Simulation summary

Crystal; Space group; System; experiment; Theory; Remark; Result
TaAsBr; -; ultrathin sheet; -; MACE-MPA-0 (machine-learned potential); without LO-TO splitting; highest-frequency Γ mode without LO–TO splitting 181 1/cm
B11 CuTi; -; +0.75% biaxial strain in the (110) plane; -; PBEsol; -; calculated E_gap 0.00 eV
PtSr₂O₂S₂; I4/mmm, tetragonal; -; -; MACE-MPA-0 (machine-learned potential); -; formation energy per atom -1.47 eV per atom
TaP; P63/mmc; at 2.5 GPa; TaP (NbAs type, I41md) at ambient pressure: density 10.9 g/cm³; PBE; -; "lattice parameter a 3.278 Å; unit-cell parameter c 6.721 Å; calculated density 11.25 g/cm³; average distance from each atom to its closest neighbor 2.531 Å; shortest P–neighbor distance in the first coordination shell 2.531 Å; first-shell P bond distance (max.) 2.531 Å"
bcc Li; -; -; bulk modulus 11.6 GPa (bcc, 298 K); PBE; -; bulk modulus B 14 GPa
CdI2-type SnSe₂; -; -1.5% biaxial strain in the (0001) plane; unstrained SnSe2 (P-3m1): volume 25.64 Å³/atom (diffraction); MACE-MPA-0+D3(BJ) (machine-learned potential); -; volume 25.2 Å^3/atom
Ba2RuNbO6; P4/mmm; +0.8% biaxial strain in the (110) plane; -; PBE; -; volume 13.7 Å^3/atom
orthorhombic CoP; -; -; volume 11.66 Å³/atom (diffraction); MACE-MPA-0 (machine-learned potential); -; volume 11.3 Å^3/atom
ordered Sc₀.₂₅Ga₀.₅Al₀.₂₅N; P-42m, tetragonal; -0.5% biaxial strain in the (001) plane; -; PBE; -; me* 0.28 m0
W₂FeNaO₈; P2/c, monoclinic; -; -; PBE+U; -; volume 12.3 Å^3/atom
RuSi₂; Fm-3m, cubic; -; -; AM05; without LO-TO splitting; highest-frequency Γ mode without LO–TO splitting 273 1/cm
Ni₃Pt₃FeTi; P-4m2, tetragonal; -; -; PBE; -; calculated E_gap 0.00 eV
TiZr2NbSi4; Pmm2; -; -; LAK; doubtful: it includes the strain energy of another functional's geometry; formation energy per atom -0.35 eV per atom
Zr₂HfO₆; I4/mmm, tetragonal; at 6 GPa; -; PBEsol; -; volumetric strain -2.175 %
brownmillerite-type In₂Sr₂O₅; -; +1.6% uniaxial strain along [100]; -; TPSS; -; me* 0.29 m0
wurtzite AlSb; P6₃mc, hexagonal; -; AlSb (F-43m): volume 28.86 Å³/atom (diffraction); CHGNet 0.3.0 (machine-learned potential); -; volume 30.0 Å^3/atom
ordered InGa₀.₅Al₀.₅O₃; Cm, monoclinic; -; -; PBE+D3; -; calculated direct band gap 1.476 eV
Pb₃Y₂Cd₃; P-6m2, hexagonal; -; -; PBEsol; -; volume 27.3 Å^3/atom
WTaTe₄; P-6m2, hexagonal; -; -; revPBE; -; DOS within ~0.2 eV of EF 0.523 states/eV per atom
Ni₃CoGeSi₃; Pm, monoclinic; -; -; GFN1-xTB (tight binding); doubtful: it relaxed to a cell whose proportions differ from the given one's by over 8%; bulk modulus B 108 GPa
Sn₂Si₃CGe₄; R3m, rhombohedral; +1.5% biaxial strain in the (0001) plane; -; GFN1-xTB (tight binding); -; volume 22.2 Å^3/atom
ordered Hf₀.₅Zr₀.₅Ge₂SiO₈; C2/m, monoclinic; -; -; PET-MAD-S 1.6 (machine-learned potential); -; volume 9.7 Å^3/atom
RbCs₅Cl₆; P2/m, monoclinic; -; -; PET-MAD-S 1.6 (machine-learned potential); -; formation energy per atom -2.25 eV per atom
Li₃As; Fm-3m, cubic; -; -; HSE06@PBE; -; calculated E_gap 1.77 eV
Ni₂Fe₃; C2/m, monoclinic; -0.75% uniaxial strain along [001]; -; SevenNet-0 (machine-learned potential); -; volume 11.3 Å^3/atom
ordered W₀.₅Mo₀.₅O₃; P4cc, tetragonal; -; -; HSE06@PBE; -; calculated direct band gap 2.464 eV
C14 TiZn2; P63/mmc; -; a = 5.064, c = 8.21 Å (MgZn2 type (C14), X-ray diffraction); PBE; -; "calculated density 6.540 g/cm³; average distance from each atom to its closest neighbor 2.631 Å; lattice parameter a 5.070 Å; unit-cell parameter c 8.148 Å; mean Zn-site bond distance (CN = 6) 2.535 Å"
NiCo3Si8; Cmmm; -; -; PBE; -; volume 12.9 Å^3/atom
Ge₂SiN₄; Pm, monoclinic; +1% biaxial strain in the (001) plane; -; HSE06@PBE; -; calculated E_gap 4.27 eV
ordered Zr₀.₅Hf₀.₅C; P4/mmm, tetragonal; -; -; PBEsol; -; bulk modulus B 243 GPa
PbCaF₄; R-3m, rhombohedral; +2% biaxial strain in the (0001) plane, other dimensions held; -; HSE06@PBE; -; calculated E_gap 5.96 eV
ordered Ta₀.₅Nb₀.₅P; Imm2, orthorhombic; -; -; PET-MAD-S 1.6 (machine-learned potential); -; "polycrystalline shear modulus in the Voigt-Reuss-Hill approximation 97.94 GPa; VRH Young's modulus 246.4 GPa; Poisson's ratio (Hill) 0.258; polycrystalline longitudinal sound velocity 5.845 km/s; vt (polycrystal) 3.338 km/s; θD from elastic constants 439.6 K"